Computed values

Crystal & Space group & Case & experiment & Method & Remark & Result \\
\hline
Ni5Pt2Co2 & #12 & - & - & DFT-r2SCAN & - & B_0 221 GPa \\
ordered Hg0.6Zn0.4Te & #8 & vanadium replacing Zn, 1 out of 6 & - & DFT-PBEsol & - & ΔE_sub 1.41 eV \\
MnPd2In & Fm-3m & - & ordered moment 4.3 μB (powder, for Mn, neutron diffraction) & DFT-PBEsol & - & DOS near E_F (about ±0.4 eV) 0.494 states/eV per atom; degree of spin polarisation around E_F -26.32 %; largest local spin magnetic moment μ_spin 3.968 Bohr magnetons \\
PdNiIn2Bi & P3m1 & - & - & MACE-MPA-0 (machine-learned potential) & - & volume 21.0 Å3/atom \\
Cu2La2CaO6 & #139 & - & - & r2SCAN+D3(BJ) & - & volume 12.6 Å3/atom \\
Ni5Pt2Fe2(100) & #12 & film thickness 12.0 Å & - & DFT-HSE06 & - & WF 4.35 eV \\
ordered Ga0.875Al0.125P0.375As0.625 & #8 & Bi_As (site 4 of 5), 1 out of 10 & - & TM & doubtful: it includes the strain energy of another functional's geometry & ΔE_sub 1.44 eV \\
SrMgPdSi2 & I-4m2 & - & - & DFT-PBEsol & - & second-order elastic constant C33 159.3 GPa; second-order elastic constant C44 58.98 GPa; ν_H 0.245; polycrystalline longitudinal sound velocity 5.607 km/s; transverse sound velocity v_t of the polycrystalline aggregate 3.257 km/s; Debye temperature derived from elastic moduli 401.3 K \\
LuAg4 & C2/m & neutral Lu-on-Ag antisite, 30-atom cell & - & DFT-HSE06 & - & DOS near E_F (about ±0.4 eV) 0.256 states/eV per atom \\
In4GaP4As & Imm2 & (100) surface, 4.1 Å film & - & DFT (LDA) & - & conduction band minimum below the vacuum level 4.19 eV \\
NiSi(110) & #59 & film thickness 8.8 Å & - & DFT-r2SCAN & - & γ_surf 1.00 J/m² \\
alpha′-Ag3In & Pm-3m & (111) surface, 9.6 Å film & - & BEEF-vdW & - & WF 4.48 eV \\
Al3Sc4N7 & #12 & Vac_Al⁰ (site 2 of 2), simulation box of 42 atoms & - & MS-B86bl & doubtful: the moment doesn't fit the electron count, so bands are partly filled on this k-mesh & total spin moment per cell 1.522 Bohr magnetons; largest local spin magnetic moment μ_spin 0.267 Bohr magnetons \\
Zn2RuSi(10-10) & #194 & film thickness 10.3 Å & - & BEEF-vdW & doubtful: it includes the strain energy of another functional's geometry & γ_surf 1.71 J/m² \\
Sn2Ge3SeTe4 & Cm & neutral Ge-on-Te antisite (site 4 of 4), 30-atom cell, from the pure elements & - & DFT (LDA) & doubtful: it includes the strain energy of another functional's geometry & ΔE_f 1.61 eV \\
MnTeMoO6 & - & neutral O vacancy (site 3 of 3) in a sheet, 36-atom cell & - & DFT-r2SCAN & - & total spin moment per cell 20 Bohr magnetons; largest local spin magnetic moment μ_spin 4.353 Bohr magnetons \\
Ca2Zn3In & Cm & (010) surface, 4.5 Å film & - & HSEsol & - & DOS near E_F (about ±0.2 eV) 0.534 states/eV per atom \\
cinnabar-type CdTe & P3121 & V substituting for Cd, 1 in 12 & - & r2SCAN+D3(BJ) & - & ΔE_sub 0.46 eV \\
Mg3HfTi2N6 & C2/m & - & - & optB88-vdW & doubtful: it includes the strain energy of another functional's geometry & formation enthalpy -1.80 eV atom⁻¹ \\
ordered In2.5Ga0.5N2As & #1 & Ge_As (next to 1 Ga and 3 In), 1 out of 4 & - & DFT-HSE06 & - & DOS near E_F (about ±0.4 eV) 0.045 states/eV per atom \\
YLu2TaO7 & Cmcm & Cd substituting for Lu, 1 in 8 & - & DFT-r2SCAN & - & a 7.294 angstrom; b 10.40 angstrom; cell length c 7.422 angstrom; average distance from the dopant site to its 7 nearest neighbors 2.382 angstrom; atomic volume change ΔΩ/Ω_0 0.313 % \\
Cu5Pd3 & #65 & Vac_Pd⁰ (next to 8 Cu and 4 Pd), 32-site supercell, μ_Cu at the Cu-rich limit & - & r2SCAN+D3(BJ) & doubtful: it includes the strain energy of another functional's geometry & ΔE_f 1.48 eV \\
CrZr3O & #63 & - & - & DFT-r2SCAN & - & D_calc 6.915 g/cm^3; mean nearest-neighbour distance 2.372 angstrom; a 3.353 angstrom; b 11.29 angstrom; cell length c 8.671 angstrom; mean separation ⟨d⟩ between chromium and its 8 closest neighbors 2.742 angstrom \\
PdFeSb4 & #14 & - & - & PET-OMat-S (machine-learned potential) & - & volume 22.2 Å3/atom \\
ordered Pb3SnTe1.5S0.5Se2 & #8 & - & - & SevenNet-0 (machine-learned potential) & - & highest Γ-point phonon frequency of the simulation cell 166.8 1/cm; energy relative to the composition-weighted average of Pb3SnS2Se2 and Pb3SnTe2Se2 in their R-3m forms 4.73 meV atom⁻¹ \\
TmSeO3Cl & #62 & - & - & DFT-HSE06 & - & calculated band gap 4.82 eV \\
CuScCaS3 & #63 & Y_Sc, 1 out of 6 & - & r2SCAN+rVV10 & - & ΔE_sub -0.44 eV \\
Pt2CoO6 & - & thin film exposing the (10-10) face, ≈13-Å-thick layer with the outermost O substituted by Se, indices in the ordered crystal's lattice basis & - & HSE03 & - & calculated band gap 0.00 eV \\
ordered Y2NiAl0.25Ga0.75 & #139 & - & - & DFT-r2SCAN & - & DOS near E_F (about ±0.4 eV) 0.588 states/eV per atom; energy relative to the composition-weighted average of Y2NiGa and Y2NiAl in their P4/mmm forms 1.995 meV atom⁻¹ \\
Pt3Ag2 & - & (0001) film, about 12 Å thick, with Ru for the outermost Pt & - & rev-vdW-DF2 & - & DOS near E_F (about ±0.2 eV) 1.214 states/eV per atom; degree of spin polarisation around E_F 11.49 %; largest local spin magnetic moment μ_spin 0.941 Bohr magnetons \\
In5ZnRh2 & #84 & - & - & DFT-HSE06 & - & DOS near E_F (about ±0.4 eV) 0.276 states/eV per atom \\
Ta3Sr2NaO9 & #164 & Na_Ta⁰ (site 1 of 2), supercell size: 45 atoms, reference: pure elements & - & DFT-PBEsol & - & ΔE_f 0.63 eV \\